Simulation summary

With r²SCAN+rVV10, we obtain for strontium selenogallate (Cccm) a calculated band gap of 2.18 eV.
Calculations on CrSbO$_{3}$ (R-3) with r²SCAN+U yield a magnetization M of 0.00 μ_B/atom.
With DD-r²SCANH, we obtain for Si$_{2}$O$_{3}$(OH)$_{2}$·2H$_{2}$O (Cc) a calculated band gap of 11.01 eV.
In experiments on LiSrAs (Pnma), the volume is 23.13 Å³/atom (295 K, diffraction). With r2SCAN, we obtain for lithium strontium arsenide (LiSrAs) (P6$_{3}$/mmc) (without spin polarization) a volume of 23.8 A^3/atom.
With r²SCAN+rVV10, we obtain for Cs$_{2}$PdBr$_{3}$Cl (Amm2) a magnetization M of 0.00 μ_B/atom.
With r2SCAN, we obtain for cesium manganese nitride (CsMn$_{4}$N$_{3}$) (P4/mmm) a magnetization M of 0.00 μ_B/atom.
With r²SCAN+U, we obtain for yttrium iron iridium oxide (YFeIrO$_{6}$) (P312) a magnetization M of 0.00 μ_B/atom.
With r2SCAN, we obtain for Sr(OCN)2 (Fdd2) a formation enthalpy of -1.26 eV atom⁻¹.
As measured, FeF2 (rutile, P42/mnm) has a density of 4.28 g/cm³. Calculations on FeF2 (C2/m) with r²SCAN+U+rVV10 yield a volumetric mass density of 4.24 g/cc and a decomposition energy ΔE$_{d}$ (compound minus competing phases) of 42 meV/atom.
Calculations on Cu$_{2}$B$_{2}$S$_{3}$ (C2/m) with PBE yield a volume of 14.7 A^3/atom.
Calculations on intermetallic BaCu$_{13}$ (Fm-3c) with r²SCAN+rVV10 yield a formation enthalpy of 0.00 eV atom⁻¹.
Calculations on cesium silver zirconium telluride (CsAgZrTe$_{3}$) (Cmcm) with r²SCAN+rVV10 yield a shear modulus of elasticity of 18 GPa and a modulus of elasticity of 45 GPa.